{"compound": "HfGeSn2O8", "space_group": "Immm", "method": "DFT (PBEsol)", "remark": "doubtful: it includes the strain energy of another functional's geometry", "ΔHf [eV per atom]": -2.14}
{"compound": "ScNi₆C₂TeS", "space_group": "Pm, monoclinic", "method": "DFT (r2SCAN)", "remark": "doubtful: it includes the strain energy of another functional's geometry", "ΔHf [eV per atom]": -0.15}
{"compound": "ordered Hf₀.₅Zr₀.₅Si", "space_group": "P2₁/m, monoclinic", "method": "WC", "remark": "doubtful: it includes the strain energy of another functional's geometry", "ΔHf [eV per atom]": -0.94}
{"compound": "Hg₆MgZnS₆Se₂", "space_group": "Cm, monoclinic", "method": "DFT (LDA)", "remark": "doubtful: it includes the strain energy of another functional's geometry", "ΔHf [eV per atom]": -0.45}
{"compound": "ordered In₀.₅Ga₀.₅Se", "space_group": "P6₃mc, hexagonal", "system": "2D form, 1-layer", "method": "DFT (LDA)", "remark": "doubtful: it includes the strain energy of another functional's geometry", "ΔHf [eV per atom]": -0.45}
{"compound": "CuAuSn", "space_group": "I4/mmm, tetragonal", "method": "DFT (PBE)", "ΔHf [eV per atom]": -0.10}
{"compound": "HfTa₃O₈", "space_group": "I4/mmm, tetragonal", "method": "DFT (PBE)", "remark": "doubtful: it includes the strain energy of another functional's geometry", "ΔHf [eV per atom]": -2.63}
{"compound": "RuPtGeSi", "space_group": "P2₁, monoclinic", "method": "LAK", "remark": "doubtful: it includes the strain energy of another functional's geometry", "ΔHf [eV per atom]": -0.33}
{"compound": "Pb₃C₂Ge", "space_group": "P3m1, trigonal", "method": "DFT (PBEsol)", "ΔHf [eV per atom]": 1.17}
{"compound": "ordered Ga₀.₂₅Al₀.₇₅N", "space_group": "R3̄m, rhombohedral", "method": "SevenNet-0 (machine-learned potential)", "ΔHf [eV per atom]": -0.99}
{"compound": "Li₂AgCd", "space_group": "F4̄3m, cubic", "method": "DFT (PBEsol)", "ΔHf [eV per atom]": -0.23}
{"compound": "YSc₂Al₃N₆", "space_group": "Cm, monoclinic", "method": "r²SCAN+rVV10", "ΔHf [eV per atom]": -1.62}
{"compound": "Pt₄Ni₂Si₃", "space_group": "Amm2, orthorhombic", "method": "DFT (PBE)", "ΔHf [eV per atom]": -0.62}
{"compound": "ZrTi₂N₃", "space_group": "Immm, orthorhombic", "method": "DFT (PBEsol)", "remark": "doubtful: it includes the strain energy of another functional's geometry", "ΔHf [eV per atom]": -2.12}
{"compound": "α-Ga2O3", "space_group": "R-3c", "method": "DFT (PBEsol)", "remark": "doubtful: it includes the strain energy of another functional's geometry", "ΔHf [eV per atom]": -1.95, "measured": "Ga2O3 (C2/m): formation enthalpy = -1089 kJ/mol (298 K, Kubaschewski thermochemical tables)"}
{"compound": "RuRh", "space_group": "C2, monoclinic", "method": "DFT (PBEsol)", "ΔHf [eV per atom]": 0.01}
{"compound": "Ta2WCN2", "space_group": "Amm2", "method": "vdW-DF", "remark": "doubtful: it includes the strain energy of another functional's geometry", "ΔHf [eV per atom]": -0.91}
{"compound": "Mg₉ZnCd₂O₁₂", "space_group": "C2/m, monoclinic", "method": "vdW-DF", "remark": "doubtful: it includes the strain energy of another functional's geometry", "ΔHf [eV per atom]": -2.62}
{"compound": "γ-MoC", "method": "DFT (LDA)", "remark": "doubtful: it includes the strain energy of another functional's geometry", "ΔHf [eV per atom]": -0.22, "measured": "formation enthalpy = -8.4 kJ/mol (simple hexagonal, 298 K)"}
{"compound": "YScTa₂Ga₄As₄", "space_group": "C222, orthorhombic", "method": "r²SCAN+rVV10", "remark": "doubtful: it includes the strain energy of another functional's geometry", "ΔHf [eV per atom]": -0.42}
{"compound": "ZrGe", "space_group": "Fm3̄m, cubic", "method": "DFT (PBE)", "remark": "doubtful: it includes the strain energy of another functional's geometry", "ΔHf [eV per atom]": -0.74}
{"compound": "TiCrC2", "space_group": "R-3m", "method": "DFT (PBE)", "remark": "doubtful", "ΔHf [eV per atom]": -0.40}
{"compound": "Al₂O₃", "space_group": "R3̄, rhombohedral", "method": "DFT (PBE)", "remark": "doubtful: it includes the strain energy of another functional's geometry", "ΔHf [eV per atom]": -2.91, "measured": "Al2O3 (corundum, R-3c): formation enthalpy = -1675.7 kJ/mol, or -3.4735 eV/atom (single crystal, 298.15 K, combustion calorimetry)"}
{"compound": "Al₂GaP₂As", "space_group": "P3m1, trigonal", "method": "DFT (PBEsol)", "ΔHf [eV per atom]": -0.46}